Computed values

When α-Sn [Fd-3m] (-0.8% uniaxial strain parallel to [001]) is calculated with GFN1-xTB (tight binding), the mean atomic volume is 34 Å³ per atom. As measured, unstrained Sn (Fd-3m) has a volume of 34.19 Å³/atom (diffraction).
When Zr2GeSiO8 [I-4] (-2.4% uniaxial strain along [001]) is calculated with GGA-PBEsol (remark: doubtful), the harmonic average of the effective mass of holes over crystal directions is 1.570 m0.
When WGeSi [Pm] is calculated with GGA-PBE, the lattice parameter a is 4.657 Å, the cell parameter along the b axis is 4.652 Å, the c-axis lattice parameter is 8.063 Å, the mass density is 10.82 g cm⁻³, the average nearest-neighbor distance is 2.636 Å and the interaxial angle β in the conventional cell is 90.10 °.
When rhombohedral Sr10As5ClBr4 [R-3m] is calculated with GGA-PBEsol, the computed lowest direct bandgap is 1.310 eV.
We ran GGA-PBEsol on trigonal Y2InN3 [P-3m1] (constrained to the Sc2InN3 lattice) and found that its minimum optical phonon frequency ω_min at the Γ point (imaginary modes negative) is 139.8 1/cm, its direction-averaged optical dielectric constant is 9.261 and its orientationally averaged refractive index in the long-wavelength limit is 3.043.
When monoclinic CrFeSi [P21/m] is calculated with GGA-PBE, the enthalpy of formation is -0.3 eV/atom.
We ran PBE+D3(BJ) on CuAu-ordered InGaSb2 (-1% isotropic strain within the (001) plane) and found that its mean atomic volume is 32 Å³ per atom.
We ran PET-OMat-S (machine-learned potential) on cubic B4PN3 [P-43m] and found that its Vickers hardness predicted by an empirical model is 37.71 GPa, its aggregate compressional wave velocity V_P is 13.70 km s⁻¹, its shear sound speed (polycrystalline) is 8.739 km s⁻¹ and its θ_D from the mean sound velocity is 1469 K.
When hexagonal WMoS2Te2 [P-6m2] is calculated with PBE+D3(BJ), the enthalpy of formation is -0.5 eV/atom.
We ran r²SCAN on RhCo3Ni4Al8 [P4/mmm] (+0.75% shear strain between [110] and [001]) and found that its D(E) averaged from about 0.4 eV below to about 0.4 eV above E_F is 0.498 states/eV per atom, its E(ε) − E(0) is 0.290 meV per atom and its shear stress component is 1.059 GPa.
We ran HSE06@PBE on orthorhombic SnSiO4 [Pnc2] and found that its computed band gap is 4.4 eV.
When orthorhombic Ti3V2N5 [Immm] (-1.5% [100] uniaxial strain, lateral dimensions fixed) is calculated with r²SCAN, the D(E) averaged from about 0.2 eV below to about 0.2 eV above E_F is 0.620 states/eV per atom, the E(ε) − E(0) is 3.861 meV per atom and the uniaxial stress (+ tensile, − compressive) is -8.609 GPa.
We ran GGA-PBE on tetragonal SnPb2S3 [I4/mmm] (remark: doubtful: the gap is so narrow that the bands may be crossed or inverted) and found that its computed lowest direct bandgap is 0.068 eV.
We ran r²SCAN on orthorhombic TiWO5 [Amm2] (-2.4% isotropic strain within the (001) plane) and found that its mean atomic volume is 13 Å³ per atom.
We ran DFT-LDA on γ′-Fe4C (opposite spins on successive (111) layers) and found that its D(E) averaged from about 0.4 eV below to about 0.4 eV above E_F is 1.588 states/eV per atom and its maximum site-projected spin moment is 2.986 μ_B.
When cubic perovskite PbTiO3 is calculated with GGA-PBE, the ν_H is 0.274, the aggregate compressional wave velocity V_P is 6.092 km s⁻¹, the shear sound speed (polycrystalline) is 3.398 km s⁻¹ and the θ_D from the mean sound velocity is 485.2 K. When PbTiO3 (perovskite, P4mm) is measured, the Poisson's ratio is 0.2 (ceramic, approximate). When PbTiO3 (P4mm) is measured, the Debye temperature is 337 K (polycrystal, calorimetric, specific heat).